DD-r²SCANH run on C4H8I4Sn (space group P-42_1c, tetragonal), (110) biaxial strain, ε = +1.5% finished: calculated minimum vertical band gap = 5.656 eV
v2-sregTM run on C14H18Br2I2N2 (space group P-1, triclinic) finished: calculated minimum vertical band gap = 2.681 eV
GW (G0W0 from PBEsol) run on LiScZr2O6 (space group R3, rhombohedral) finished: calculated minimum vertical band gap = 6.364 eV
N12-SX run on CdGa4Sb4Se (space group R3m, rhombohedral) finished: calculated minimum vertical band gap = 0.768 eV
TASK run on wurtzite zinc oxide, +0.75% [11-20]/[1-100] shear strain finished: calculated minimum vertical band gap = 2.030 eV; vs expt.: unstrained ZnO (P63mc): band gap 3.44 eV
PBE0 run on Cs2La2TeSe3 (space group P3m1, trigonal), (11-20) biaxial strain, ε = +3% finished: calculated minimum vertical band gap = 3.373 eV
PBEsol0 run on Cu6TaVTe8 (space group P-4m2, tetragonal), (110) biaxial strain, ε = +3% finished: calculated minimum vertical band gap = 2.327 eV
HSEsol run on KRbSe2O8F2 (space group P1, triclinic), (010) biaxial strain, ε = -1% finished: calculated minimum vertical band gap = 5.196 eV
evGW@r²SCAN run on Rb3VTe4 (space group I-43m, cubic), constrained to the K3VTe4 lattice finished: calculated minimum vertical band gap = 2.739 eV
rVV10 run on C26H18N4Ni (space group Cmc2_1, orthorhombic), at 2 GPa finished: calculated minimum vertical band gap = 1.197 eV
HSE06 hybrid DFT run on ordered Hg0.6Zn0.4S (space group R3m, rhombohedral), biaxially strained by +2% in the (11-20) plane, cell otherwise fixed finished: calculated minimum vertical band gap = 0.885 eV, strain-induced change in total energy = 8.127 meV per atom, ⟨σ∥⟩ (tension positive) = 2.746 GPa
r²SCAN+rVV10 run on C7H4BrNS (space group P21), at 4.5 GPa finished: calculated minimum vertical band gap = 2.325 eV
r²SCAN+D3(BJ) run on C10H4I2N4S4 (space group P2_1/c, monoclinic) (remark: doubtful: it relaxed to a cell whose proportions differ from the given one's by over 8%) finished: calculated minimum vertical band gap = 1.243 eV
HSEsol run on SrCF (space group C2/m, monoclinic) finished: calculated minimum vertical band gap = 5.099 eV
GW (G0W0 from HSE06) run on NaBaLaBr6 (space group P3, trigonal) finished: calculated minimum vertical band gap = 6.740 eV
HSE06+D3(BJ) run on Mo3S2Se4 (space group Cm, monoclinic), (001) biaxial strain, ε = +1.5% finished: calculated minimum vertical band gap = 1.929 eV
HSEsol run on PdS2Br6 (space group P-1, triclinic), constrained to the PdSe2Br6 lattice finished: calculated minimum vertical band gap = 2.446 eV
HSE06 hybrid DFT run on Sc2VAsO8 (space group Amm2, orthorhombic) finished: calculated minimum vertical band gap = 4.843 eV
DD-r²SCANH run on BiAlF6 (space group R-3, rhombohedral) finished: calculated minimum vertical band gap = 9.399 eV, median energy of optical transitions = 13.91 eV
DFT-LDA run on SiCl4 (silicon tetrachloride) (space group I-43m, cubic), at 2 GPa finished: calculated minimum vertical band gap = 5.421 eV
HSE06 hybrid DFT run on Cs4TiO4 (space group C2/m) finished: calculated minimum vertical band gap = 2.209 eV
GW (G0W0 from HSE06) run on CsNa2As (space group Fm-3m, cubic) finished: calculated minimum vertical band gap = 1.804 eV
HSE06 hybrid DFT run on chalcostibite copper antimony disulfide, at 4.5 GPa finished: calculated minimum vertical band gap = 1.904 eV; vs expt.: CuSbS2 (orthorhombic chalcostibite, Pnma) at ambient pressure: smallest direct gap 1.41 eV (powder, UV-VIS-NIR diffuse reflectance)
HSE06 hybrid DFT run on In2AlPAs2 (space group Pm), +2% uniaxial strain along [001], other dimensions held finished: calculated minimum vertical band gap = 0.895 eV
r²SCAN50 run on Lu2Si2Se7 (space group C2/m, monoclinic) finished: calculated minimum vertical band gap = 4.350 eV
MS-PBEl run on Mg2Zn2SSe3 (space group R3m, rhombohedral) finished: calculated minimum vertical band gap = 2.088 eV
mTASK run on O1-NiO2 (space group P-3m1), +3% uniaxial strain along [0001] finished: calculated minimum vertical band gap = 2.069 eV
LAK run on FeBr3 (iron(III) bromide) (space group R-3, rhombohedral), at 2 GPa finished: calculated minimum vertical band gap = 1.248 eV
GGA-PBEsol run on Cs2TlCl5 (space group I4mm, tetragonal), uniaxial strain ε = -1.5% along [110] finished: calculated minimum vertical band gap = 2.349 eV
r2SCAN meta-GGA run on Li2GeO3 (lithium metagermanate) (space group Cmc2_1, orthorhombic) finished: calculated minimum vertical band gap = 4.509 eV; vs expt.: optical gap 6.0 eV
optB88-vdW run on KNaBeGeI6 (space group R3) finished: calculated minimum vertical band gap = 3.094 eV
r²SCAN+D3(BJ) run on HfP2O6F2 (space group P-3m1, trigonal) finished: calculated minimum vertical band gap = 5.520 eV